First-principles data

cubic CaMoO$_{3}$ [Pm-3m], under 20 GPa pressure by r2SCAN => a 3.823 angstrom, crystal density 5.468 g/cc, mean distance to the closest neighbouring atom 2.070 angstrom, mean distance between the calcium site and the 12 closest atoms 2.703 angstrom [measured: CaMoO3 (perovskite type, Pnma) at ambient pressure: density = 5.171 g/cm³ (X-ray cell volume)]
Cu2CdTiS4 [I-42m], -0.75% biaxial strain in the (110) plane by PBEsol => a 5.440 angstrom, c lattice constant 10.48 angstrom, crystal density 4.453 g/cc, mean distance to the closest neighbouring atom 2.301 angstrom, smallest first-neighbour distance of cadmium 2.507 angstrom, d$_{max}$ from Cd to its first coordination shell 2.507 angstrom
C36 Laves phase NbCo$_{2}$, under 20 GPa pressure by r2SCAN => a 4.614 angstrom, c lattice constant 15.05 angstrom, crystal density 10.09 g/cc, mean distance to the closest neighbouring atom 2.430 angstrom, smallest first-neighbour distance of cobalt 2.284 angstrom, d$_{max}$ from Co to its first coordination shell 2.330 angstrom [measured: NbCo2 (C36, P63/mmc) at ambient pressure: a = 4.74, c = 15.46 Å]
4H-ZnS [P6$_{3}$mc], (0001) biaxial strain, ε = +1.5% by LDA => a 3.804 angstrom, c lattice constant 12.16 angstrom, crystal density 4.248 g/cc, mean distance to the closest neighbouring atom 2.304 angstrom, smallest first-neighbour distance of zinc 2.301 angstrom, d$_{max}$ from Zn to its first coordination shell 2.317 angstrom [measured: unstrained ZnS (4H, P63mc): a = 3.814, c = 12.46 Å; unstrained ZnS (wurtzite, P63mc): density = 4.075 g/cm³]
Mo$_2$NbReS$_8$ [P3m1], -1.5% biaxial strain in the (0001) plane by rev-vdW-DF2 => a 3.172 angstrom, c lattice constant 24.25 angstrom, crystal density 5.714 g/cc, mean distance to the closest neighbouring atom 2.415 angstrom, smallest first-neighbour distance of rhenium 2.392 angstrom, d$_{max}$ from Re to its first coordination shell 2.404 angstrom
InGa3Te2Se2 [P3m1], at 2 GPa by PBE+D3(BJ) => a 3.940 angstrom, c lattice constant 15.92 angstrom, crystal density 5.717 g/cc, mean distance to the closest neighbouring atom 2.556 angstrom, smallest first-neighbour distance of gallium 2.430 angstrom, d$_{max}$ from Ga to its first coordination shell 2.631 angstrom
MnCrGaO4 [Imma] by PBE+U => a 6.093 angstrom, lattice constant b 6.322 angstrom, c lattice constant 8.306 angstrom
Nb2C [Pnma], +0.8% uniaxial strain along [010] by PBEsol => a 10.83 angstrom, lattice constant b 3.093 angstrom, c lattice constant 4.932 angstrom, crystal density 7.954 g/cc, mean distance to the closest neighbouring atom 2.169 angstrom, smallest first-neighbour distance of niobium 2.169 angstrom [measured: unstrained Nb2C (phase not stated): density = 7.7 g/cm³]
BCT-ZnO, under uniaxial strain of -1% in the [001] direction by PBE => a 5.647 angstrom, c lattice constant 3.254 angstrom, crystal density 5.209 g/cc, mean distance to the closest neighbouring atom 1.969 angstrom, smallest first-neighbour distance of zinc 1.969 angstrom, d$_{max}$ from Zn to its first coordination shell 2.039 angstrom [measured: unstrained ZnO (wurtzite, P63mc): density = 5.7 g/cm³ (300 K)]
trigonal Pb$_{3}$S$_{2}$Se [P-3m1], under uniaxial strain of +0.75% in the [11-20] direction by PBEsol => a 4.221 angstrom, c lattice constant 20.62 angstrom, crystal density 7.944 g/cc, mean distance to the closest neighbouring atom 2.975 angstrom, smallest first-neighbour distance of lead 2.953 angstrom, d$_{max}$ from Pb to its first coordination shell 3.040 angstrom
monoclinic PtPd$_{2}$NiSi$_{4}$ [Pm], (001) biaxial strain, ε = -1.6% by PBE => a 5.455 angstrom, lattice constant b 3.429 angstrom, c lattice constant 6.084 angstrom, crystal density 8.448 g/cc, mean distance to the closest neighbouring atom 2.391 angstrom, smallest first-neighbour distance of silicon 2.354 angstrom
HfTiTaN3 [P-3m1], +0.75% biaxial strain in the (0001) plane by LDA => a 3.087 angstrom, c lattice constant 14.92 angstrom, crystal density 12.12 g/cc, mean distance to the closest neighbouring atom 2.159 angstrom, smallest first-neighbour distance of tantalum 2.165 angstrom, d$_{max}$ from Ta to its first coordination shell 2.187 angstrom
Hf3SnO8 [P-4m2], at 4 GPa by r2SCAN => a 3.544 angstrom, c lattice constant 10.39 angstrom, crystal density 9.950 g/cc, mean distance to the closest neighbouring atom 2.037 angstrom, smallest first-neighbour distance of hafnium 2.033 angstrom, d$_{max}$ from Hf to its first coordination shell 2.038 angstrom
tetragonal K$_{2}$TaBiO$_{6}$ [P4/mmm], under 4 GPa pressure by PBEsol => a 4.049 angstrom, c lattice constant 8.102 angstrom, crystal density 7.051 g/cc, mean distance to the closest neighbouring atom 2.164 angstrom, mean distance between the bismuth site and the 6 closest atoms 2.051 angstrom
orthorhombic ordered In$_{0.5}$Al$_{0.5}$P$_{0.5}$As$_{0.5}$ [Pmm2], under 1 GPa pressure by PBE => a 4.085 angstrom, lattice constant b 4.114 angstrom, c lattice constant 5.812 angstrom, crystal density 4.211 g/cc, mean distance to the closest neighbouring atom 2.463 angstrom
β-NaS [P63/mmc], +1% biaxial strain in the (0001) plane by PBEsol => a 4.500 angstrom, c lattice constant 9.995 angstrom, crystal density 2.086 g/cc, mean distance to the closest neighbouring atom 2.522 angstrom, smallest first-neighbour distance of sodium 2.813 angstrom, d$_{max}$ from Na to its first coordination shell 2.961 angstrom [measured: unstrained NaS (β, Li2O2 type, P63/mmc): density = 2.05 g/cm³; unstrained NaS (P63/mmc): a = 4.494, c = 10.228 Å (X-ray rotation and powder photographs)]